DFT results

Task: estimate the PET-MAD-S 1.6 (machine-learned potential) result for Al4P2AsSb in Pmm2 (+1.5% uniaxial strain along [100]).
Answer: volume 23.3 Å³/atom

In experiments on PbTiO3 (tetragonal perovskite, P4mm) at ambient pressure, the highest zone-centre phonon is 626.8 cm⁻¹ (ceramic, 300 K, unpolarised Raman).
Q: What does PET-OMAD-S (machine-learned potential) give for lead titanate in Pm-3m, cubic (at a pressure of 8 GPa) (remark: without LO-TO splitting)?
A: The highest zone-center phonon is 514 cm-1.

Q: What does MACE-MPA-0 (machine-learned potential) give for ordered Cd₀.₅Zn₀.₅O in Cm, monoclinic (P1-ordered, unlike-pair fraction 54%)?
A: The energy relative to the Cm order with 58% unlike pairs is 4.864 meV/atom.

Task: estimate the GFN1-xTB (tight binding) result for ordered In₀.₅Al₀.₅P₀.₅As₀.₅ in R3m, rhombohedral ((0001)-plane biaxial strain: -0.5%) (remark: without LO-TO splitting).
Answer: highest zone-center phonon 393 cm-1

Q: What does PET-OMAD-S (machine-learned potential) give for HfTaC₂ in C2/m, monoclinic (P4/mmm ordering)?
A: The energy relative to the Cm order is 13.71 meV/atom.

Q: What does r²SCAN+D4 give for ordered AlAs₀.₅Sb₀.₅ in P3m1, trigonal?
A: The volume is 25.8 Å³/atom.

Task: estimate the MACE-MPA-0 (machine-learned potential) result for VGa₂ in P6₂22, hexagonal.
Answer: formation energy -0.13 eV/atom

Q: What does HSEsol give for MgCd₂Se₃ in Cmc2₁, orthorhombic (constrained to the MgCd₂S₃ lattice)?
A: The calculated band gap is 2.49 eV.

Task: estimate the GGA-PBE result for Sr4Bi2O in I4/mmm.
Answer: volume 32.3 Å³/atom

Q: What does GFN1-xTB (tight binding) give for ordered Sn₀.₅Ge₀.₅ in C2/m, monoclinic ((010)-plane biaxial strain: +3%) (remark: doubtful: it relaxed to a cell whose proportions differ from the given one's by over 8%; without LO-TO splitting)?
A: The highest zone-center phonon is 194 cm-1.

Experimentally, unstrained Hf2Au (I4/mmm) has a volume of 20.19 Å³/atom (diffraction).
Q: What does WC give for Hf₂Au in I4/mmm, tetragonal ((001)-plane biaxial strain: +3%)?
A: The volume is 20.4 Å³/atom.

Q: What does GGA-PBE give for MnFePt₃Ni₃ in P-4m2, tetragonal ((001)-plane biaxial strain: +1.5%)?
A: The lattice constant a is 3.804 Å, the lattice constant c is 7.431 Å, the density is 13.47 g/cm³, the mean distance to the nearest neighbour is 2.610 Å, the shortest distance from Mn to its first shell of neighbours is 2.690 Å and the longest distance from Mn to its first shell of neighbours is 2.740 Å.

Task: estimate the LDA+U result for PbCu₂O₂ in I4₁/amd, tetragonal.
Answer: electron effective mass 0.30 m_e

Q: What does PET-OMAD-S (machine-learned potential) give for GeBiTe₂ in C2/m, monoclinic (remark: doubtful: it relaxed to a cell whose proportions differ from the given one's by over 8%)?
A: The transverse speed of sound in a polycrystal is 1.482 km/s and the elastic Debye temperature is 161.3 K.

Q: What does GGA-PBEsol give for ordered In₀.₅Al₀.₅Sb in P3m1, trigonal (-1% strain applied along the [11-20] axis)?
A: The calculated smallest direct gap is 0.371 eV.

Task: estimate the GGA-PBEsol result for CdCrSe₂ in R3m, rhombohedral.
Answer: lattice constant a 4.152 Å, lattice constant c 20.59 Å, density 5.225 g/cm³ and mean distance to the nearest neighbour 2.517 Å

Q: What does DFT-LDA give for Hf₂Pb₃C₃Sn₂ in R3m, rhombohedral?
A: The density of states within about 0.2 eV of the Fermi level is 0.495 states/eV per atom.

Q: What does PET-OMat-S (machine-learned potential) give for Lu₃Sc₅S in P-62m, hexagonal?
A: The elastic constant C44 is 38.05 GPa, the Poisson's ratio (Hill average) is 0.265, the longitudinal speed of sound in a polycrystal is 3.880 km/s, the transverse speed of sound in a polycrystal is 2.193 km/s and the elastic Debye temperature is 251.4 K.

Task: estimate the GGA-PBE result for ordered NiCuIn₀.₅Ga₀.₅ in P-6m2, hexagonal.
Answer: lattice constant a 4.232 Å, lattice constant c 5.250 Å, density 8.748 g/cm³ and mean distance to the nearest neighbour 2.473 Å

Q: What does MEAM (force field) give for MnFe₂Ni₃ in P4/mmm, tetragonal ((001)-plane biaxial strain: +1%)?
A: The volume is 11.7 Å³/atom.

In experiments on HgGa2S4 (I-4), the smallest direct gap is 2.84 eV.
Task: estimate the SCAN result for defect chalcopyrite mercury thiogallate.
Answer: calculated smallest direct gap 1.947 eV

Task: estimate the HSE06@PBE result for ordered Ga₀.₄Al₀.₆Sb in Imm2, orthorhombic ((100)-plane biaxial strain: -1.5%).
Answer: calculated band gap 1.23 eV

Task: estimate the optB88-vdW result for Cu₂CdSnO₄ in P4mm, tetragonal (remark: doubtful).
Answer: magnetic moment 0.00 μB/atom

Task: estimate the PBE+U result for Cr2Ti4O11 in C2/m.
Answer: volume 12.0 Å³/atom

Task: estimate the RPBE result for ordered Sn₁.₅GeSi₀.₅N₄ in Pm, monoclinic (-0.75% strain applied along the [100] axis).
Answer: calculated smallest direct gap 0.980 eV

Q: What does DFT-LDA give for Cu₅Pb₂O₆ in P-31m, trigonal?
A: The density of states within about 0.4 eV of the Fermi level is 0.421 states/eV per atom.

Q: What does DFT-LDA give for ordered VW₀.₅Mo₀.₅S₄ in P-6m2, hexagonal ((0001)-plane biaxial strain: -0.75%) (remark: doubtful)?
A: The energy relative to the unstrained cell is 1.611 meV/atom and the mean in-plane stress, positive in tension is -2.221 GPa.

Q: What does r²SCAN give for BaPbSn₂O₆ in P4/mmm, tetragonal?
A: The electron effective mass is 0.25 m_e.

Task: estimate the DFT-LDA result for ordered Ta₀.₅Nb₀.₅O₂ in Pmn2₁, orthorhombic (remark: doubtful: it includes the strain energy of another functional's geometry).
Answer: formation energy -3.11 eV/atom

Task: estimate the PBE+U result for tantalum pentoxide in C2/m, monoclinic.
Answer: hole mass (harmonic mean over directions) 2.076 m_e

Task: estimate the SCAN result for ordered In₀.₂₅Ga₀.₇₅N in Pm, monoclinic.
Answer: hole mass (harmonic mean over directions) 0.388 m_e

Q: What does GGA-PBE give for Sr₂RuSnO₆ in C2/m, monoclinic ((100)-plane biaxial strain: -1%)?
A: The volume is 13.0 Å³/atom.